First-principles data

- monoclinic Cd3NCl2I (space group No. 6): rVV10 min. optical phonon freq. at Γ (imag. as negative) 22.75 cm-1
- Sr2MnWO6 (space group I4/m): EV93 (remark: not the ground state) highest spin moment of any atom 4.424 μ_B; vs measured: Sr2MnWO6 (P21/c): ordered moment = 4.54 μB (for Mn, 2.4 K, neutron powder diffraction)
- tetragonal CdNi2Ga (space group No. 123): SevenNet-l3i5 (machine-learned potential) volume 13.8 Å³/atom
- Zr2AuAs4 (space group P-4m2): PET-OMat-S (machine-learned potential) ΔE_f -0.67 eV per atom
- rhombohedral Ga2AlB2N5 (space group No. 160): r2SCAN average electron effective mass 0.41 m₀
- orthorhombic CdGePBi (space group No. 24): LDA ΔE_f 0.11 eV per atom
- monoclinic Ga4Te3SSe2 (space group No. 8): r2SCAN volume 32.0 Å³/atom
- orthorhombic NbWIr2 (space group No. 47): PBEsol bulk modulus 320 GPa
- RuAsSe (space group P21/c): HSE06 theoretical energy band gap 1.32 eV
- tetragonal Y2Sc2Sn2N (space group No. 139): r2SCAN+SOC average DOS within approximately ±0.2 eV of the Fermi level 0.886 states/eV per atom
- tetragonal CsRbIn2O4 (space group No. 82): r2SCAN+D4 average high-frequency dielectric constant 3.456, static refractive index n(0) averaged over directions 1.859, optical birefringence (extraordinary minus ordinary) -0.041
- cubic MoAl (space group No. 227): AM05 volume 14.7 Å³/atom